Computed values

r²SCAN predicts that cubic perovskite lead(II) titanate has a harmonic average of the effective mass of holes over crystal directions of 0.452 m₀, a G_VRH of 103.0 GPa, a Young's modulus E in the Hill approximation of 262.3 GPa, a C11 of 320.2 GPa and a C12 of 128.4 GPa. In experiments on it, the C11 is 234 GPa (cubic paraelectric, 783 K). In experiments on PbTiO3 (P4mm), the Young's modulus is 81 GPa (298 K).
PBE gives tetragonal SrSnTi2O6 (P4/mmm, no. 123) (remark: doubtful) a harmonic average of the effective mass of holes over crystal directions of 0.849 m₀.
PBE predicts that an atomically thin sheet of BiSbI6 (uniaxial ε = +2% along the shortest lattice translation) (remark: doubtful) has a harmonic average of the effective mass of holes over crystal directions of 3.054 m₀.
LDA predicts that 2H-tungsten(IV) selenide (under biaxial strain of -3% in the (0001) plane, other dimensions fixed) (remark: doubtful) has a harmonic average of the effective mass of holes over crystal directions of 0.467 m₀. As measured, WSe2 (1H monolayer, P63/mmc) has a hole mass of 0.42 m_e (monolayer, doped, scanning SET compressibility).
LDA gives orthorhombic CsInCl2 (Cmcm, no. 63) a harmonic average of the effective mass of holes over crystal directions of 0.618 m₀.
PBEsol gives B1 calcium monoselenide a harmonic average of the effective mass of holes over crystal directions of 0.390 m₀.
LDA predicts that trigonal WMoSe3Te (P3m1, no. 156) (ε_[11-20] = -1.5%, uniaxial) has a harmonic average of the effective mass of holes over crystal directions of 1.224 m₀.
PBEsol predicts that sinoite (disilicon dinitride oxide) (under biaxial strain of +2.4% in the (010) plane, other dimensions fixed) has a harmonic average of the effective mass of holes over crystal directions of 1.874 m₀, an energy relative to the unstrained structure of 15.54 meV atom⁻¹ and a mean in-plane stress σ_∥ (positive = tensile) of 8.878 GPa.
RPBE gives monoclinic HfSSe (C2/m, no. 12) a harmonic average of the effective mass of holes over crystal directions of 0.291 m₀.
r²SCAN predicts that trigonal HgZnSe2 (P3m1, no. 156) (remark: doubtful: the gap is so narrow that the bands may be inverted) has a harmonic average of the effective mass of holes over crystal directions of 0.083 m₀.
LDA gives ScBi2SbSe6 (R3m) a harmonic average of the effective mass of holes over crystal directions of 0.244 m₀.
PBEsol gives orthorhombic InGaP2 (Pmn2_1, no. 31) (ε_[100] = +2%, uniaxial) a harmonic average of the effective mass of holes over crystal directions of 0.162 m₀, an energy relative to the unstrained structure of 2.833 meV atom⁻¹ and a uniaxial tensile stress (negative in compression) of 2.043 GPa.